Computed values

When MnVO$_4$ (I-4m2) is calculated with r2SCAN+U, the calculated bandgap energy is 0.00 eV.
When SrCuSi$_2$O$_6$ (P-1) is calculated with r2SCAN+rVV10, the calculated bandgap energy is 2.03 eV.
We ran HSE06 hybrid DFT on Cs2NaGaBr6 (Fm-3m) and found that its calculated bandgap energy is 2.66 eV.
When K2BaI4 (Pbam) is calculated with HSE06 hybrid DFT, the calculated bandgap energy is 4.92 eV.
We ran HSEsol on LiMoO2 (F-43m) and found that its calculated bandgap energy is 2.89 eV.
When TlAuF$_4$ (P3$_1$) is calculated with r2SCAN meta-GGA, the calculated bandgap energy is 2.11 eV.
When Ti$_4$RuSi$_3$ (I4/mcm) is calculated with r2SCAN meta-GGA, the calculated bandgap energy is 0.00 eV.
We ran HSE06 hybrid DFT on LiTlCl$_2$ (Cmcm) and found that its calculated bandgap energy is 4.19 eV.
We ran HSE06 hybrid DFT on PtIn2Cl6 (Fm-3m) and found that its calculated bandgap energy is 1.73 eV.
We ran an optimally tuned hybrid with spin-orbit coupling on Be$_3$(AsO$_4$)$_2$·2H$_2$O (C2/c) and found that its calculated bandgap energy is 8.35 eV.
When TiSnF$_8$ (Pc) is calculated with HSE06 hybrid DFT, the calculated bandgap energy is 6.54 eV.
We ran DFT (PBE) on Li$_2$(N$_3$)Cl (P-4m2) and found that its calculated bandgap energy is 4.48 eV.
When delafossite LaCuO$_2$ (R-3m) is calculated with DFT (PBE), the calculated bandgap energy is 2.49 eV.
We ran r2SCAN+U on Li$_4$Mn$_5$O$_9$ (C2/m) and found that its calculated bandgap energy is 0.00 eV.
When ordered Cs$_{0.5}$K$_{0.5}$CdF$_3$ (R32) is calculated with r2SCAN+rVV10, the calculated bandgap energy is 4.05 eV.
Experimentally, InSe (phase not stated) has a band gap of 1.26 eV (bulk). We ran GW (G0W0@r2SCAN) on monoclinic InSe (C2/m) (start: r²SCAN) and found that its calculated bandgap energy is 1.35 eV.
When MnFe2Se4 (I-42m) is calculated with HSE06 hybrid DFT, the calculated bandgap energy is 1.28 eV.
When MgFeScS$_4$ (Imma) is calculated with r2SCAN meta-GGA, the calculated bandgap energy is 1.04 eV.
When scheelite-type LiYMo$_2$O$_8$ (I-4) is calculated with r2SCAN meta-GGA, the calculated bandgap energy is 3.56 eV.
When SiH$_3$Br (Cmc2$_1$) is calculated with r2SCAN+rVV10, the calculated bandgap energy is 5.21 eV.
When Mn$_2$(CO$_3$)F$_2$ (C2) is calculated with HSE06 hybrid DFT, the calculated bandgap energy is 4.63 eV.
We ran r2SCAN meta-GGA on K$_2$Hf$_2$As$_2$O (I4/mmm) and found that its calculated bandgap energy is 0.00 eV.
When Rb$_2$CuScF$_6$ (Fm-3m) is calculated with HSE06 hybrid DFT, the calculated bandgap energy is 3.85 eV.
When RbKBiAs (P212121) is calculated with HSE06 hybrid DFT, the calculated bandgap energy is 1.00 eV.
Experiment gives Bi2O3 (α, monoclinic, P21/c) a band gap of 2.8 eV. When Bi$_2$O$_3$ (Fd-3m) is calculated with HSE06 hybrid DFT, the calculated bandgap energy is 3.80 eV.
We ran HSE06 hybrid DFT on TlHg$_3$O$_2$F$_3$ (Cmc2$_1$) and found that its calculated bandgap energy is 2.79 eV.
When K2MoO4 (Fd-3m) is calculated with an optimally tuned hybrid with spin-orbit coupling, the calculated bandgap energy is 7.65 eV.
We ran r2SCAN meta-GGA on Na2SO3 (P-3) and found that its calculated bandgap energy is 5.40 eV.
When K$_2$SeBr$_6$ (Fm-3m) is calculated with HSE06 hybrid DFT, the calculated bandgap energy is 2.27 eV.
When K$_5$AuSb$_2$ (R-3m) is calculated with HSE06 hybrid DFT, the calculated bandgap energy is 1.48 eV.
As measured, Li2GeO3 (Cmc21) has an optical gap of 6.0 eV. We ran GW (G0W0@r2SCAN) on Li2GeO3 (Cmc21) (start: r²SCAN) and found that its calculated bandgap energy is 7.09 eV.
We ran DFT (PBE) on CsBaBr$_2$Cl (Pnma) and found that its calculated bandgap energy is 4.45 eV.